Simulation summary

rVV10 gives ScOI (C2/m, monoclinic) a V/N of 22.7 Å^3/atom.
PBEsol gives CsRb2P (Fm-3m, cubic) (remark: doubtful) a static k value of 27.9.
r2SCAN+rVV10 predicts that TaMo2N (Cmmm, orthorhombic) has a density of states within about 0.2 eV of the Fermi energy of 0.566 states/eV per atom and a mean magnitude of the group velocity on the Fermi surface of 4.428 10⁵ m/s.
r2SCAN+rVV10 predicts that Cd5Sn3Se8 (R-3m) (remark: doubtful: it includes the strain energy of another functional's geometry) has a formation energy from the elements of -0.57 eV per atom.
PBEsol predicts that ordered ScIn0.5Al1.5Sb3 (Pm, monoclinic) has a formation energy from the elements of -0.25 eV per atom.
HSE06+D3(BJ) gives Mo2S3Te (Pm) a bulk modulus B0 of 69 GPa.
HISS+SOC gives LiBiH6 (P312, trigonal) a V/N of 10.6 Å^3/atom.
HSE06 gives B1 PbTe an a-axis lattice constant of 6.516 Å, a ρ of 8.036 g/cm³, a mean nearest-neighbor separation of 3.258 Å and an average distance from Pb to its 6 nearest neighbors of 3.258 Å. When it is measured, a = 6.462 Å (cubic, 299 K) and the density is 8.16 g/cm³ (300 K).
LDA predicts that BaMgIn2 (Fm-3m, cubic) has a Voigt–Reuss–Hill shear modulus of 4.56 GPa, a VRH-averaged elastic modulus E of 13.18 GPa, an elastic constant C11 of 59.79 GPa, an elastic constant C12 of 29.30 GPa, an elastic constant C44 of 1.40 GPa and a ν (Hill average) of 0.444.
r²SCAN predicts that Mg2PbGeN4 (Pmn2_1, orthorhombic) has a ρ of 6.003 g/cm³, a mean nearest-neighbor separation of 1.955 Å, an a-axis lattice constant of 6.663 Å, a b of 5.884 Å, a lattice parameter c of 5.425 Å and a mean bond length between the Pb site and its 4 nearest neighbours of 2.197 Å.
r²SCAN predicts that SbSeO (I4/mmm, tetragonal) has a V/N of 19.2 Å^3/atom.
HSE06+D3(BJ) gives 1T-SnSe2 ((0001) biaxial strain, ε = +1.5%) a calculated energy band gap of 1.21 eV. Experimentally, unstrained SnSe2 (P-3m1) has a band gap of 1.0 eV.
SCAN+rVV10 gives Ba3Sc4O9 (R-3, rhombohedral) (remark: doubtful: it includes the strain energy of another functional's geometry) a formation energy from the elements of -3.65 eV per atom.
r²SCAN gives BaLa2SnO6 (R3, rhombohedral) (+3% [0001] uniaxial strain) a calculated energy band gap of 3.76 eV.
r²SCAN predicts that BaCaNb2B8 (Immm) has a wavenumber of the lowest-lying optical phonon at the Brillouin zone centre (negative if imaginary) of 108.6 cm^-1.
r2SCAN+D3(BJ) predicts that ordered GaTe0.75Se0.25 (P3m1, trigonal) (shear strain of +0.75% between the [0001] and [11-20] directions) has a wavenumber of the lowest-lying optical phonon at the Brillouin zone centre (negative if imaginary) of 16.67 cm^-1.
optB88-vdW gives Cu2Se (Pn-3m) a wavenumber of the lowest-lying optical phonon at the Brillouin zone centre (negative if imaginary) of -35.89 cm^-1.
HSE06 predicts that Zr2Se (P6_3/mmc, hexagonal) ((11-20) biaxial strain, ε = +1%) (remark: without LO-TO splitting) has an ω_max(Γ) of 243 cm^-1.
r²SCAN gives ordered Sn0.5Ge0.5O2 (P2/c, monoclinic) (remark: without LO-TO splitting) an ω_max(Γ) of 791 cm^-1.
HSE06 gives tiemannite (HgSe) ((111) biaxial strain, ε = -2%) a strain-induced change in total energy of 7.053 meV/atom and an avg. in-plane stress (+ = tension) of -1.785 GPa.
LDA predicts that Ir2RhP3I5Cl (Cm, monoclinic) has a formation energy from the elements of -0.61 eV per atom.
r2SCAN+rVV10 gives Cd2BeSSe2 (P3m1, trigonal) a V/N of 23.3 Å^3/atom.
PBEsol predicts that WPt (P4/nmm, tetragonal) has a Debye temperature from elastic constants of 300.3 K.
r2SCAN+SOC predicts that W4PdSi5 (P4/mmm) has a calculated energy band gap of 0.00 eV.
r²SCAN gives In6P3As2Sb (Pmm2, orthorhombic) a calculated energy band gap of 0.26 eV.
HSE06 predicts that BaCaZnBi2 (Cmc2_1, orthorhombic) has a calculated energy band gap of 0.44 eV.
LDA predicts that Zn2MnI6 (P-31m, trigonal) has a net spin moment of 0.56 μB/atom.
r2SCAN-L gives WRu2Ni (P4/mmm, tetragonal) a formation energy from the elements of -0.02 eV per atom.
HSE06 gives Cs2Li2TiTe4 (C222, orthorhombic) a conduction-band effective mass of 1.57 mₑ.
WC gives HfTiNbN3 (I4mm, tetragonal) a density of states within about 0.2 eV of the Fermi energy of 0.359 states/eV per atom.
LDA gives Ba2ZnSeO6 (Fm-3m, cubic) ((001) biaxial strain, ε = +2.4%) a wavenumber of the lowest-lying optical phonon at the Brillouin zone centre (negative if imaginary) of 95.76 cm^-1.
r²SCAN gives GaAs (P6_3/mmc, hexagonal) a V/N of 19.1 Å^3/atom. Experiment gives GaAs (F-43m) a volume of 22.59 Å³/atom (diffraction).